r2SCAN gives Al$_{2}$AsN (Cm, monoclinic) (+0.5% biaxial strain in the (010) plane) a V/N of 15.7 Å^3/atom. PBE gives BaPbF$_{2}$Cl$_{2}$ (R$\bar{3}$m, rhombohedral) a mass density of 4.665 g/cm³, an avg. NN distance r$_{NN}$ of 2.838 Å, an a-axis lattice constant of 4.433 Å, a unit-cell edge length c of 28.46 Å and a Pb-site bond length averaged over the 6 nearest neighbours of 2.672 Å. CHGNet 0.3.0 (machine-learned potential) predicts that matlockite (PbFCl) (P4/nmm) (-0.75% biaxial strain in the (001) plane) has a softest optical mode frequency at q = 0 (negative if unstable) of 37.39 cm-1. PBE gives tetragonal Mn2Sb (P4/nmm) (+3% uniaxial strain along [001]) a net magnetization of 0.00 Bohr magnetons per atom. In the lab, Mn2Sb (P4/nmm) shows a net moment of 0.58 μB/atom (roughly, on a bulk sample). PBEsol gives elpasolite Cs$_{2}$AgSbCl$_{6}$ (+3% biaxial strain in the (001) plane, other dimensions held) an avg. NN distance r$_{NN}$ of 2.878 Å, a smallest first-neighbour distance of chlorine of 2.620 Å and a distance from chlorine to the furthest atom in its first coordination sphere of 2.773 Å. LDA predicts that Co$_{3}$Pt$_{2}$Cu$_{3}$ (P4mm, tetragonal) (-3% biaxial strain in the (001) plane) has a density of states within about 0.2 eV of the Fermi energy of 0.874 states/eV per atom, a spin polarization ratio near the Fermi energy of -50.46 % and a maximum local spin moment of 1.593 μB. PET-MAD-S 1.6 (machine-learned potential) gives Ga$_{2}$PAs (P3m1, trigonal) (+1.5% biaxial strain in the (0001) plane) a V/N of 22.0 Å^3/atom. rev-vdW-DF2 gives InBN2 (Amm2) a CBM effective mass of 0.21 mₑ. PBE+D3(BJ) gives demicheleite-(Cl) (BiSCl) (+3% biaxial strain in the (001) plane) a strain energy per atom of 4.611 meV per atom and a mean biaxial stress (tension positive) of 0.980 GPa. PBE gives Pb$_{6}$SnS$_{7}$ (R$\bar{3}$, rhombohedral) (-2% uniaxial strain along [11-20]) a V/N of 27.1 Å^3/atom. revPBE+D3 gives MgCd$_{2}$SeTe$_{2}$ (P3m1, trigonal) (remark: without LO-TO splitting) an ω$_{max}$(Γ) of 305 cm-1. revTPSS predicts that YInN$_{2}$ (R$\bar{3}$m, rhombohedral) has a theoretical band gap of 1.42 eV.